Simulation summary

Ge₂PbSi in Pmm2, +3% uniaxial strain along [100]; PBE (remark: doubtful); density of states within about 0.2 eV of the Fermi energy 0.103 states/eV per atom
CaC2-type barium dicarbide; PET-OMAD-S (machine-learned potential); cell volume per atom 22 Å3/atom
CGeSi₂ in P3m1; LDA; density of states within about 0.2 eV of the Fermi energy 0.242 states/eV per atom
aluminium in Fm-3m; r2SCAN+rVV10; elastic constant C44 45.61 GPa; VRH Poisson's ratio 0.307; aggregate compressional wave velocity V_P 7.263 km/s; isotropic aggregate V_S 3.831 km/s; Debye temperature Θ_D from the average sound velocity 508.0 K [measured: C44 28.34 GPa (single crystal, 300 K), Poisson's ratio 0.345 (isotropic), longitudinal speed of sound 6.32 km/s (acoustic wave velocities), transverse speed of sound 3.13 km/s (at 5 MHz), Debye temperature 420 K (approximate value)]
Cr₂O₆Ti in P4₂/mnm; PBE+U; cell volume per atom 10 Å3/atom
Ge₃O₉Sb₂, freestanding sheet; r2SCAN; ionization potential 6.7 eV
Hf3Cu4Ge2 in P-62m, +1.2% uniaxial strain along [11-20]; PBE; density of states within about 0.2 eV of the Fermi energy 0.355 states/eV per atom
alpha-wolfram; PW91; cell volume per atom 16 Å3/atom [measured: volume 15.85 Å³/atom (298 K, diffraction)]
ordered Ba₀.₅Ca₀.₅SnO₃ in P4/mmm; PBEsol; conduction-band effective mass 0.19 m_0
BiSb3SeTe5 in Cm; r2SCAN+D3(BJ); formation energy -0.2 eV per atom
GeO₈SiSnTi in Imm2; PBE; conduction-band effective mass 1.35 m_0
Al5PAs3Sb in Cm; PBEsol; cell volume per atom 24 Å3/atom
copper in Fm-3m; PBE+D3(BJ); density of states within about 0.2 eV of the Fermi energy 0.295 states/eV per atom; ⟨v_F⟩ 11.03 10⁵ m/s; G_VRH 60.98 GPa; Young's modulus (Voigt–Reuss–Hill average) 162.8 GPa; elastic constant C11 205.4 GPa; elastic constant C12 144.1 GPa [measured: shear modulus 48.3 GPa (293 K, isotropic aggregate), Young's modulus 124 GPa (fcc), C11 168 GPa (fcc, single crystal, 298 K), C12 121 GPa (fcc, single crystal)]
Br₅KPb₂ in I4/mcm; PBEsol; lowest Γ-point phonon frequency excluding acoustic modes (imaginary reported as negative) 31.99 cm^-1
HfO₉Pb₃Ti₂ in P4/mmm; r2SCAN; formation energy -2.6 eV per atom
antifluorite dilithium telluride, +2.25% uniaxial strain along [001], other dimensions held; PET-MAD-S 1.6 (machine-learned potential) (remark: without LO-TO splitting); highest-frequency Γ mode without LO–TO splitting 284 cm^-1